Calculated properties

Crystal  Space group  Case  Functional  Remark  Result  experiment
hafnium titanium silicide HfTi2Si3  Cmmm  at 12 gigapascals  GGA-PBEsol  -  theoretical E_gap 0.00 eV  -
strontium titanium tin oxide Sr2TiSnO6  I4/m  -1.6% uniaxial strain parallel to [100]  rigid-ion Morse (force field)  doubtful: this method may have relaxed the cell to another structure than the given one  volume 12.6 A^3/atom  -
MgZn3Sb2S  P4/mmm  -  PET-MAD-S 1.6 (machine-learned potential)  -  bulk modulus K 53 GPa  -
CuSnF6  R-3  -  GGA-PBE  -  crystal density 4.246 g/cc; ⟨dNN⟩ 2.012 Å; unit-cell parameter a 5.356 Å; c-axis lattice parameter 13.99 Å; avg. NN distance at the Cu site (6 neighbors) 2.031 Å  a = 5.13, c = 13.82 Å (LiSbF6 type)
K2Be2AsP  P-6m2  -  RPBE  -  theoretical direct band gap 1.278 eV  -
AgCl  P63mc  -  GGA-PBE  -  volume 27.6 A^3/atom  AgCl (Fm-3m): volume 21.33 Å³/atom (diffraction)
Al5P3N2  R3m  -  PET-MAD-S 1.6 (machine-learned potential)  -  arithmetic mean of the Voigt and Reuss shear moduli 59.41 GPa; E_Hill 150.0 GPa; elastic stiffness c11 173.0 GPa; elastic stiffness c12 52.70 GPa; elastic stiffness c13 63.55 GPa; elastic stiffness c33 259.8 GPa  -
Ge2Y2Te5  P-3m1  biaxially strained by -1.5% in the (0001) plane  rev-vdW-DF2  -  out-of-plane strain normal to (0001) 1.113 %  -
Li4AgCuBi2  R3m  -  HSE  -  theoretical E_gap 0.00 eV  -
NbOI2  C2  -  r2SCAN+rVV10  -  volume 27.1 A^3/atom  -
cadmium aluminum tin oxide CdAl2SnO6  P-6m2  -  HSE  -  theoretical E_gap 0.00 eV  -
ZrTaSiGe  Pmm2  -  GGA-PBEsol  -  volume 17.1 A^3/atom  -